Simulation summary

| Compound | Space group | Case | Theory | Remark | Result | experimental value |
|---|---|---|---|---|---|---|
| Rb4HfSiS6 | Cm, monoclinic | no spin | r²SCAN+rVV10 | - | average volume per atom 31.0 Å^3/atom | - |
| Na2CdO2 | C2, monoclinic | - | DFT-r2SCAN | - | formation energy with respect to competing phases 36 meV atom⁻¹ | - |
| K3MnH5 | I4/mcm | - | DFT-r2SCAN | - | formation energy per atom -0.24 eV atom⁻¹ | - |
| Ba2NiO3 | Cmcm, orthorhombic | - | r²SCAN+U | - | largest atomic magnetic moment 1.49 μB; magnetization 0.00 T; lowest energy among non-FM spin configurations, referenced to FM -134 meV per magnetic atom | - |
| Na2Pd2O3 | P2_1/m, monoclinic | - | DFT-r2SCAN | - | average volume per atom 13.0 Å^3/atom | - |
| Ni2TiS3 | P-3m1, trigonal | - | PET-OMat, harmonic (on a structure that the potential relaxed and DFT didn't) | - | MLIP-predicted lowest ω_opt(Γ) (< 0 if imaginary) 77 cm⁻¹; highest Γ-point phonon frequency without LO-TO splitting (machine-learning potential) 392 cm⁻¹; lowest phonon frequency at cell-doubling wavevectors from a machine-learning potential (negative if imaginary) 50 cm⁻¹; imaginary soft-mode frequency from an ML potential (most negative value, 0 if none) 0 cm⁻¹; highest phonon frequency from a machine-learned interatomic potential 418 cm⁻¹; ⟨ω_ph⟩ (ML potential) 221 cm⁻¹ | - |
| K3NiO3 | C2/m | - | DFT-r2SCAN | - | total magnetic moment per atom 0.00 μB per atom | - |
| RbAuF4 (rubidium tetrafluoroaurate) | I4/mcm, tetragonal | - | DFT-HSE06 | - | calculated band-gap energy 4.86 eV | - |
| LiV2O5 | P1 | - | r²SCAN+U | - | average volume per atom 11.5 Å^3/atom | LiV2O5 (Cmcm): volume = 12.53 Å³/atom (diffraction) |
| Prussian blue analogue CdPd(CN)6 | - | - | DFT-r2SCAN | - | calculated band-gap energy 4.50 eV | - |
| In2TeSe2 | P6_1, hexagonal | - | DFT-r2SCAN | - | high-frequency dielectric constant ε_∞ (r2SCAN) 7.44 | - |
| MnNi2Be | P4/mmm, tetragonal | - | DFT-r2SCAN | - | total magnetic moment per atom 0.00 μB per atom | - |
| InP (indium(III) phosphide) | - | - | r²SCAN+rVV10 | - | formation energy per atom -0.35 eV atom⁻¹ | formation enthalpy = -88.7 kJ/mol (298 K) |
| tetragonal strontium zirconium oxide | I4/mcm, tetragonal | - | DFT-r2SCAN | - | average volume per atom 13.9 Å^3/atom | SrZrO3 (Pnma): volume = 13.79 Å³/atom (diffraction) |
| SmTl | P4/mmm, tetragonal | - | DFT-PBE | 4f moments left out | total magnetic moment per atom 0.00 μB per atom | - |
| LiBiS2 | R-3m, rhombohedral | - | DFT-HSE06 | - | calculated band-gap energy 2.03 eV | - |